Simulation summary

compound  space group  case  functional  remark  result  experimental value
SrAl2ZrO6  P4/mmm  at 6 GPa  DFT-r2SCAN  -  volumetric strain -2.603 %  -
PdNi₇  Pmmm, #47  biaxial ε∥ = +1.5%, (001) plane  DFT-PBE  -  a 2.597 Å; length of lattice vector b 3.568 Å; lattice constant c 10.11 Å; calculated density 9.170 g/cm^3; nearest-neighbor distance averaged over all atoms 2.459 Å; shortest bond length from Ni to its first coordination sphere 2.438 Å  -
Ti₂TaCo₆Pt₃  Pmm2, #25  -  DFT-PBE  -  N(E) within ~0.4 eV of EF 0.899 states/eV per atom  -
TiTaCo6  P4/mmm  -  SevenNet-0 (machine-learned potential)  without LO-TO splitting  highest phonon wavenumber at q = 0 (without LO–TO splitting) 231 cm⁻¹  -
ordered InGa₀.₅Al₀.₅S₃  P6̄m2, #187  -  DFT-PBEsol  -  C33 152.2 GPa; C44 40.19 GPa; Hill-averaged Poisson ratio 0.339; longitudinal sound velocity vl (polycrystalline) 5.426 km s⁻¹; transverse sound velocity vt of the polycrystalline aggregate 2.681 km s⁻¹; ΘD (elastic) 326.6 K  -
Li₂HfMoO₆  R3̄, #148  -  mBJ  -  electron effective mass m* 0.92 m₀  -
MgCdZn2O4  Pm  -  DFT (LDA)  -  theoretical minimum direct band gap 0.615 eV  -
ordered Hf₀.₅Zr₀.₅O₂  C2/m, #12  C2/m atomic arrangement with 75% mixed pairs  HSE06@PBE  -  theoretical Eg 6.03 eV  -
In2Ga2AlN5  Imm2  -  MACE-MPA-0 (machine-learned potential)  without LO-TO splitting  highest phonon wavenumber at q = 0 (without LO–TO splitting) 687 cm⁻¹  -
SrCaF4  R-3m  +1.5% biaxial strain in the (0001) plane  PET-OMAD-S (machine-learned potential)  -  cell volume per atom 14.8 Å³ per atom  -
ordered Mg₀.₂₅Cd₀.₂₅Hg₀.₅Te  Pmm2, #25  -  PET-MAD-S 1.6 (machine-learned potential)  -  cell volume per atom 35.0 Å³ per atom  -
YAlN₂  C2/m, #12  -  DFT-PBEsol  doubtful  orientationally averaged effective hole mass (harmonic average) 0.954 m₀  -
TbNi₉Si₂  I4₁/amd, #141  -  DFT-PBE  -  cell volume per atom 12.2 Å³ per atom  -
hafnium germanate  Cmmm, #65  shear strain of +3.6% between the [001] and [100] directions  GW (G0W0@PBE)  -  theoretical Eg 3.25 eV  -
TiGeSiO₆  P2, #3  biaxial ε∥ = -3%, (001) plane  DFT-PBEsol  -  electron effective mass m* 2.80 m₀  -
zincblende lithium fluoride  F4̄3m, #216  -  B3LYP  -  theoretical Eg 10.43 eV  LiF (Fm-3m): band gap 13.7 eV (single crystal, direct)
Sr2TiNbO6  P4/mmm  +2.4% uniaxial strain along [001]  DFT-PBEsol  -  a 3.945 Å; lattice constant c 8.106 Å; calculated density 5.425 g/cm^3; nearest-neighbor distance averaged over all atoms 2.134 Å; shortest bond length from Nb to its first coordination sphere 1.972 Å; maximum first-shell bond length around niobium 2.033 Å  -
AuGa₂  Fm3̄m, #225  -  SevenNet-0 (machine-learned potential)  -  cell volume per atom 20.0 Å³ per atom  volume 18.57 Å³/atom (diffraction)
ordered Ge₀.₅Si₀.₅O₂  P2₁, #4  biaxial ε∥ = +0.75%, (001) plane  PET-OMat-S+D3(BJ) (machine-learned potential)  -  cell volume per atom 14.3 Å³ per atom  -
ordered WVSe₁.₅Te₂.₅  P3m1, #156  treated as non-magnetic  DFT-PBE  -  theoretical Eg 0.00 eV  -
NiPd  P-3m1  -  EAM (force field)  -  Voigt–Reuss–Hill shear modulus 48.01 GPa; Young's modulus E in the Hill approximation 130.1 GPa; C11 230.2 GPa; C12 133.9 GPa; C13 95.85 GPa; C33 234.5 GPa  -
nickel digermanide  Cmce, #64  biaxial ε∥ = +2%, (001) plane  DFT-r2SCAN  -  maximum first-shell bond length around germanium 3.111 Å; strain perpendicular to the (001) plane -1.222 %  -
Ba2ZrTiO6  P4/mmm  +2% uniaxial strain along [110], other dimensions held  SCAN  -  theoretical minimum direct band gap 2.391 eV  -
BaPbTi2O6  P4/mmm  -  r2SCAN+rVV10  doubtful  orientationally averaged effective hole mass (harmonic average) 1.067 m₀  -
GaAl₂N₃  P3m1, #156  -  PET-MAD-S 1.6 (machine-learned potential)  -  B0 193 GPa  -
SnSi₅C₆  P3m1, #156  (0001) biaxial strain, ε∥ = -2.4%, ε⊥ = 0  TPSS  -  theoretical Eg 0.40 eV  -
tantalum(V) oxide  Cmmm, #65  -  DFT-PBE  without LO-TO splitting  highest phonon wavenumber at q = 0 (without LO–TO splitting) 827 cm⁻¹  -
BiSc₂AlO₆  R3, #146  -  revTPSS  -  electron effective mass m* 0.86 m₀  -
IrO2  P42/mnm  -0.75% biaxial strain in the (001) plane  DFT-PBEsol  -  strain perpendicular to the (001) plane 0.490 %  -
CuSe  P4/nmm  +2.4% biaxial strain in the (001) plane  DFT (LDA)  -  N(E) within ~0.2 eV of EF 0.685 states/eV per atom; energy difference ΔE with respect to the unstrained lattice 5.789 meV per atom; average in-plane stress (tensile positive) 2.116 GPa  -
Ga4TeSe2S  P3m1  +1.5% biaxial strain in the (0001) plane  DFT (LDA)  -  theoretical Eg 0.24 eV  -
AgCoHfF₇  Cmcm, #63  -  PBE+U  -  cell volume per atom 14.0 Å³ per atom  -